Calculations on PdCo3La2As4 [P-4m2] with r2SCAN yield a largest spin moment within a sphere of 1.71 μB. Calculations on RhCo2Sr3O9 [C2] with r²SCAN+U yield a largest spin moment within a sphere of 2.80 μB. Calculations on ZrCrAs2 [P-3m1] with r2SCAN yield a largest spin moment within a sphere of 3.01 μB. With r²SCAN+U, we obtain for Fe2Cs2P3O8F7 [Aea2] a largest spin moment within a sphere of 4.00 μB, a mean spin splitting in the top 1 eV of filled states of 0.003 eV, a mean spin splitting in the bottom 1 eV of empty states of 0.002 eV and a best other order less best altermagnet of -0.1 meV per magnetic atom. Calculations on CsHgBe2F8 [C2/m] with r2SCAN yield a largest spin moment within a sphere of 0.30 μB. Calculations on AuCo2Y3 [P4/mmm] with r2SCAN yield a largest spin moment within a sphere of 1.49 μB. Calculations on Cr2Ir3B5 [Imm2] with r2SCAN yield a largest spin moment within a sphere of 1.32 μB and a best other order less best altermagnet of -94 meV per magnetic atom. With r2SCAN, we obtain for Cr2Pt9Au [P4/mmm] a largest spin moment within a sphere of 3.13 μB. With r²SCAN+U, we obtain for NiCO3 [R-3c] a largest spin moment within a sphere of 1.72 μB, a mean spin splitting in the top 1 eV of filled states of 0.050 eV, a mean spin splitting in the bottom 1 eV of empty states of 0.014 eV and a best other order less best altermagnet of 1.8 meV per magnetic atom. Experimentally, it has an ordered moment of 1.9 μB (for Ni, at 4.5 K, by neutron diffraction, on a powder). With r²SCAN+U, we obtain for V2Co2SrO8 [I41cd] a largest spin moment within a sphere of 2.58 μB, a mean spin splitting in the top 1 eV of filled states of 0.016 eV, a mean spin splitting in the bottom 1 eV of empty states of 0.014 eV and a best other order less best altermagnet of 0.0 meV per magnetic atom. With r2SCAN, we obtain for AuPd4Cr [Pmmm] a largest spin moment within a sphere of 3.29 μB. Calculations on RuCo2Mo [Pmm2] with r2SCAN yield a largest spin moment within a sphere of 1.46 μB. With r2SCAN, we obtain for Pt9Ni2Cr [P4/mmm] a largest spin moment within a sphere of 3.15 μB. With r²SCAN+U, we obtain for Mn6Li5O12 [P1] a largest spin moment within a sphere of 3.30 μB. Calculations on AgLa5Si2 [I4/mcm] with r2SCAN yield a largest spin moment within a sphere of 0.24 μB. Calculations on SnCoHf [P-62m] with r2SCAN yield a largest spin moment within a sphere of 1.24 μB, a mean spin splitting in the top 1 eV of filled states of 0.008 eV, a mean spin splitting in the bottom 1 eV of empty states of 0.013 eV, a largest spin polarisation of a current of 0.0 % and a best other order less best altermagnet of 26 meV per magnetic atom. With r²SCAN+U, we obtain for Ni5Na4O10 [P-1] a largest spin moment within a sphere of 1.66 μB. With r2SCAN, we obtain for Ni2S3 [R-3c] a largest spin moment within a sphere of 0.55 μB. Calculations on MgMo2O10P2 [P-1] with r²SCAN+U yield a largest spin moment within a sphere of 1.70 μB. With r²SCAN+rVV10, we obtain for UIn3Tl3Se8 [R-3m] a largest spin moment within a sphere of 1.99 μB. With r2SCAN, we obtain for Mn2YSi3 [Cmcm] a largest spin moment within a sphere of 1.98 μB and a best other order less best altermagnet of -321 meV per magnetic atom. With r2SCAN, we obtain for Y4CoZn3 [P4/mmm] a largest spin moment within a sphere of 1.55 μB. With r2SCAN, we obtain for PtRh3Cr4 [Pmma] a largest spin moment within a sphere of 2.97 μB and a best other order less best altermagnet of -88 meV per magnetic atom. Calculations on IrMn8Nb3 [P3m1] with r2SCAN yield a largest spin moment within a sphere of 3.08 μB. Calculations on CoLa2S [Cmcm] with r²SCAN+rVV10 yield a largest spin moment within a sphere of 1.62 μB. Calculations on VCoMg14O16 [Pmmm] with r²SCAN+U yield a largest spin moment within a sphere of 2.57 μB. Calculations on Co2Ti3NbP6O24 [R3] with r²SCAN+U yield a largest spin moment within a sphere of 2.58 μB. Calculations on Rh3CrMg2 [Cmmm] with r2SCAN yield a largest spin moment within a sphere of 2.57 μB. Calculations on K2PbCuN6O12 [Fmmm] with r²SCAN+U yield a largest spin moment within a sphere of 0.55 μB. With r2SCAN, we obtain for V2Pd9Bi [P4/mmm] a largest spin moment within a sphere of 1.93 μB. With r2SCAN, we obtain for Al2IrFe [P4/mmm] a largest spin moment within a sphere of 2.13 μB. With r2SCAN, we obtain for Na4Sc3RuO8 [R-3m] a largest spin moment within a sphere of 0.66 μB.